Calculated properties

monoclinic Pb$_{4}$SnSe$_{5}$ [C2/m, no. 12] by r2SCAN+rVV10 => calculated maximum gap around the Fermi energy 0.308 eV, calculated energy gap between occupied and unoccupied states 0.308 eV
trigonal RuCd$_{2}$C$_{6}$N$_{6}$ [P$\bar{3}$1m, no. 162], Ga$_\text{Cd}$, 1 in 6 by DFT (LDA) (remark: doubtful: the moment doesn't fit the electron count, so bands are partly filled on this k-mesh) => calculated maximum gap around the Fermi energy 1.814 eV, calculated energy gap between occupied and unoccupied states 0.000 eV
beta-Ga$_{2}$Se$_{3}$, I$_\text{Se}$ (site 2 of 3), 1 in 30 by DFT (LDA) => calculated maximum gap around the Fermi energy 0.879 eV, calculated energy gap between occupied and unoccupied states 0.000 eV; vs experiment: undoped Ga2Se3 (β, Cc): band gap = 1.98 eV (300 K, indirect, optical absorption)
orthorhombic Cs$_{4}$Au$_{2}$AsBi [Amm2, no. 38] by DFT-HSE06 => calculated maximum gap around the Fermi energy 1.442 eV, calculated energy gap between occupied and unoccupied states 1.442 eV
orthorhombic Pb$_{5}$Sn$_{3}$Te$_{8}$ [Cmmm, no. 65], neutral V$_\text{Te}$ (site 1 of 5), 32-atom cell by DFT-HSE06 => calculated maximum gap around the Fermi energy 0.891 eV, calculated energy gap between occupied and unoccupied states 0.891 eV
ilmenite-type ZnSnO3 [R-3], Hf substituting for Zn, 1 in 8 by DD-RSH-CAM => calculated maximum gap around the Fermi energy 2.700 eV, calculated energy gap between occupied and unoccupied states 2.496 eV; vs experiment: undoped ZnSnO3 (R-3): band gap = 3.7 eV (powder, optical absorption)
SiTeI [C2/m], Se substituting for Te, 16.7% Se by r2SCAN+D3(BJ) => calculated maximum gap around the Fermi energy 1.396 eV, calculated energy gap between occupied and unoccupied states 1.396 eV
trigonal KNiAu$_{3}$C$_{6}$N$_{6}$ [P312, no. 149] by DFT-HSE06 => calculated maximum gap around the Fermi energy 3.383 eV, calculated energy gap between occupied and unoccupied states 3.383 eV, maximum spin magnetic moment on a single atom 1.771 μB
monoclinic Fe$_{2}$TiO$_{5}$ [C2/c, no. 15], vanadium substitutional on titanium, 1 in 4 by DFT-HSE06 => calculated maximum gap around the Fermi energy 2.694 eV, calculated energy gap between occupied and unoccupied states 2.694 eV, net spin magnetic moment per cell 1 μB, maximum spin magnetic moment on a single atom 4.041 μB; vs experiment: undoped Fe2TiO5 (pseudobrookite, Cmcm): band gap = 2.3 eV (single crystal, approximate value)
orthorhombic GaAl$_{5}$P$_{3}$Sb$_{3}$ [Pmm2, no. 25], neutral P$_\text{Al}$ (next to 4 P), 24-atom cell by DFT-HSE06 => calculated maximum gap around the Fermi energy 0.306 eV, calculated energy gap between occupied and unoccupied states 0.306 eV
rhombohedral Cs$_{3}$K$_{2}$AgSb$_{2}$ [R$\bar{3}$m, no. 166], Cd$_\text{Ag}$, 1 in 4 by B3LYP => calculated maximum gap around the Fermi energy 0.927 eV, maximum spin magnetic moment on a single atom 0.040 μB
orthorhombic Rb$_{2}$P$_{3}$ [Fmmm, no. 69], neutral Rb$_\text{i}$, 30-atom cell by DFT-HSE06 => calculated maximum gap around the Fermi energy 0.973 eV, calculated energy gap between occupied and unoccupied states 0.000 eV
SrCaSn2O6 [Pmn21], V substituting for Sn, 1 in 8 by r2SCAN+D3(BJ) (remark: doubtful) => calculated maximum gap around the Fermi energy 1.763 eV
trigonal HfTi$_{2}$SnS$_{8}$ [P3m1, no. 156] by HISS => calculated maximum gap around the Fermi energy 1.493 eV, calculated energy gap between occupied and unoccupied states 1.493 eV
tetragonal ZnIn$_{2}$Se$_{4}$ [P$\bar{4}$2m, no. 111], neutral V$_\text{Se}$, 28-atom cell by WC => calculated maximum gap around the Fermi energy 1.195 eV, calculated energy gap between occupied and unoccupied states 1.195 eV; vs experiment: undoped ZnIn2Se4 (phase not stated): band gap = 1.82 eV (one of three discrepant reported values)
orthorhombic ordered In$_{0.25}$Ga$_{0.5}$Al$_{0.25}$P [Amm2, no. 38], neutral P$_\text{Ga}$ (site 1 of 2), 32-atom cell by DFT-PBEsol => calculated maximum gap around the Fermi energy 0.214 eV, calculated energy gap between occupied and unoccupied states 0.000 eV
triclinic ordered PbS$_{0.625}$Se$_{0.375}$ [P$\bar{1}$, no. 2], Bi$_\text{Se}$ (site 1 of 2), 1 in 6 by DFT-HSE06 => calculated maximum gap around the Fermi energy 0.344 eV, calculated energy gap between occupied and unoccupied states 0.000 eV
monoclinic WO$_{3}$ [P2$_{1}$/c, no. 14], Ge$_\text{W}$ (site 2 of 2), 1 in 8 by DD-r2SCANH => calculated maximum gap around the Fermi energy 2.895 eV, calculated energy gap between occupied and unoccupied states 2.895 eV, net spin magnetic moment per cell 2 μB, maximum spin magnetic moment on a single atom 0.801 μB; vs experiment: undoped WO3 (P21/c): band gap = 2.8 eV (approximate)
Bi$_{2}$STeI$_{2}$, neutral S$_\text{Te}$ in a sheet, 36-atom cell by HISS => calculated maximum gap around the Fermi energy 2.218 eV, calculated energy gap between occupied and unoccupied states 2.218 eV
tetragonal AgCd$_{2}$GaTe$_{4}$ [I$\bar{4}$2m, no. 121], In$_\text{Ga}$, 1 in 4 by evGW0@r2SCAN => calculated maximum gap around the Fermi energy 1.207 eV, calculated energy gap between occupied and unoccupied states 1.207 eV
rhombohedral K$_{2}$PbHgCl$_{6}$ [R3, no. 146], Ba$_\text{K}$ (site 2 of 2), 1 in 6 by DFT (LDA) => calculated maximum gap around the Fermi energy 1.513 eV, calculated energy gap between occupied and unoccupied states 0.061 eV
trigonal InCdTiCl$_{6}$ [P312, no. 149], neutral In$_\text{i}$, 27-atom cell by DFT-HSE06 (remark: doubtful) => calculated maximum gap around the Fermi energy 2.012 eV
orthorhombic GaAl$_{6}$P$_{4}$As$_{3}$ [Imm2, no. 44], neutral As$_\text{P}$ (site 2 of 2), 28-atom cell by DFT-r2SCAN => calculated maximum gap around the Fermi energy 1.488 eV, calculated energy gap between occupied and unoccupied states 1.488 eV
cubic K$_{2}$NiPbN$_{6}$O$_{12}$ [Fm$\bar{3}$, no. 202], P$_\text{N}$, 1 in 12 by DFT-PBEsol => calculated maximum gap around the Fermi energy 0.753 eV, calculated energy gap between occupied and unoccupied states 0.753 eV
monoclinic SO$_{3}$ [P2$_{1}$/c, no. 14], Te$_\text{S}$, 1 in 8 by DD-PBE0 => calculated maximum gap around the Fermi energy 7.216 eV, calculated energy gap between occupied and unoccupied states 7.216 eV
monoclinic Li$_{3}$LaAt$_{6}$ [C2, no. 5] by DFT-HSE06 => calculated maximum gap around the Fermi energy 3.690 eV, calculated energy gap between occupied and unoccupied states 3.690 eV
orthorhombic ordered In$_{0.5}$Ga$_{0.5}$As$_{0.75}$Sb$_{0.25}$ [Pmm2, no. 25] by DFT-HSE06 => calculated maximum gap around the Fermi energy 0.375 eV, calculated energy gap between occupied and unoccupied states 0.375 eV
rhombohedral CsK$_{2}$InCl$_{6}$ [R3, no. 146] by r2SCAN+rVV10 => calculated maximum gap around the Fermi energy 4.429 eV, calculated energy gap between occupied and unoccupied states 4.429 eV
triclinic BaCrP$_{2}$O$_{7}$ [P$\bar{1}$, no. 2], neutral V$_\text{O}$ (site 3 of 7), 44-atom cell by HSE12s => calculated maximum gap around the Fermi energy 5.101 eV, calculated energy gap between occupied and unoccupied states 5.101 eV, net spin magnetic moment per cell 16 μB, maximum spin magnetic moment on a single atom 3.380 μB
Al$_2$BiLaO$_6$ [R3], neutral bismuth antisite on the aluminum site (site 2 of 2), 40-atom cell by DFT-HSE06 => calculated maximum gap around the Fermi energy 2.744 eV, calculated energy gap between occupied and unoccupied states 2.744 eV
orthorhombic Al$_{3}$PAsSb [C222, no. 21] by DFT-HSE06 => calculated maximum gap around the Fermi energy 1.586 eV, calculated energy gap between occupied and unoccupied states 1.586 eV
SSe$_3$Zn$_4$ [Amm2], boron substitutional on zinc (next to 4 Se), 1 in 16 by DFT-HSE06 => calculated maximum gap around the Fermi energy 2.427 eV, calculated energy gap between occupied and unoccupied states 0.000 eV